Calculated properties

Compound, Symmetry, Case, Theory, Remark, Result, lab value
Al1 Co2 Si1, #225, AFM stacking of FM (001) layers, OFR2, -, computed band gap 0.00 eV, -
Se2 W1, #187, biaxially strained by -3% in the (0001) plane, HSE06+D3, -, computed band gap 1.57 eV, "unstrained Se2 W1 (layered bulk crystal, P63/mmc): band gap 1.32 eV (scanning tunnelling spectroscopy)"
C1 K1 N1, #160, -, LDA, -, average electron effective mass 0.83 m0, -
Cd1 Cu4 O6 Pb1, #25, -, SevenNet-0 (machine-learned potential), -, bulk elastic modulus 65 GPa, -
OsCl4, Cmmm, -, LDA, -, highest spin moment of any atom 0.980 μ_B, -
Nb6Co7 μ phase, -, external pressure of 15 GPa, r²SCAN, -, cell volume per atom 12.7 Å3/atom, -
Ag2 B2 S3 Se1, #1, "P1-ordered, unlike-pair fraction 40%", HSE, doubtful: a label or description may not fit the structure that was computed, computed band gap 2.85 eV, -
Pt1 Si1 Ta1, #62, biaxially strained by +1.5% in the (001) plane, GGA-PBEsol, -, cell volume per atom 15.2 Å3/atom, -
Cu2 Hf1 Te3, #12, uniaxial strain ε = -1.2% along [100], SevenNet-0 (machine-learned potential), -, cell volume per atom 25.4 Å3/atom, unstrained Cu2 Hf1 Te3 (C2/m): volume 24.42 Å³/atom (diffraction)
Cr1 Rh5 V2, #38, "Amm2-ordered, unlike-pair fraction 50%", r2SCAN+rVV10, -, density of states N(E) averaged over approximately E_F ± 0.4 eV 0.956 states/eV per atom; energy per atom referenced to the Amm2-ordered phase with 100% unlike pairs 89.36 meV atom⁻¹, -
Hg1 Pb2 Sn1 Te4, #10, -, HISS, -, computed band gap 0.00 eV, -
TaP, I41md, -1.5% biaxial strain in the (100) plane, GGA-PBEsol, doubtful: two programs disagree under PBEsol, extinction coefficient k at 589 nm 2.639, -
SrHgIn3, I4mm, -, LDA, -, computed band gap 0.00 eV, -
Sn2 Sr1 Zn1, #63, constrained to the SrAuSn2 lattice, MS-PBEl, -, density of states N(E) averaged over approximately E_F ± 0.2 eV 0.357 states/eV per atom, -
Al4 Co2 Cu1, #139, -, EAM (force field), -, modulus of rigidity (Hill average) 32.03 GPa; Young's modulus E in the Hill approximation 86.08 GPa; single-crystal elastic constant C11 121.0 GPa; single-crystal elastic constant C12 71.63 GPa; single-crystal elastic constant C13 83.19 GPa; single-crystal elastic constant C33 108.8 GPa, -
F6 Hg1 Mo1, #194, -, HSE, doubtful: it includes the strain energy of another functional's geometry, formation energy from the elements -2.15 eV atom⁻¹, -
Hf2AlC, P63/mmc, on the lattice of Ta2AlC, N12, -, density of states N(E) averaged over approximately E_F ± 0.2 eV 0.335 states/eV per atom, -
Zr6Co4AgAu, I4/mmm, +0.5% uniaxial strain along [001], GGA-PBEsol, -, cell volume per atom 16.7 Å3/atom, -
TaPt2Al2Ge, I4/mmm, -, HSE, -, computed band gap 0.00 eV, -
B1 BeO, -, -, r²SCAN, -, single-crystal elastic constant C44 324.4 GPa; polycrystalline Poisson's ratio ν (Hill average) 0.252, BeO (P63mc): Poisson's ratio 0.26 (ceramic)
B2 Ba2 Cu1 O6, #166, -, MACE-MPA-0 (machine-learned potential), -, lowest optical phonon frequency at Γ (imaginary shown as negative) -28.10 cm⁻¹, -
ZrFeCo4, F-43m, -1.2% biaxial strain in the (001) plane, GAM, -, density of states N(E) averaged over approximately E_F ± 0.2 eV 1.075 states/eV per atom; spin polarization around the Fermi energy -65.69 %; highest spin moment of any atom 2.937 μ_B, -
Co1 Ir1 La1 O6, #149, external pressure of 4 GPa, GGA-PBEsol, -, computed band gap 0.00 eV, -
O4 Tl3 V1, #44, -, HSE, -, computed band gap 3.23 eV, -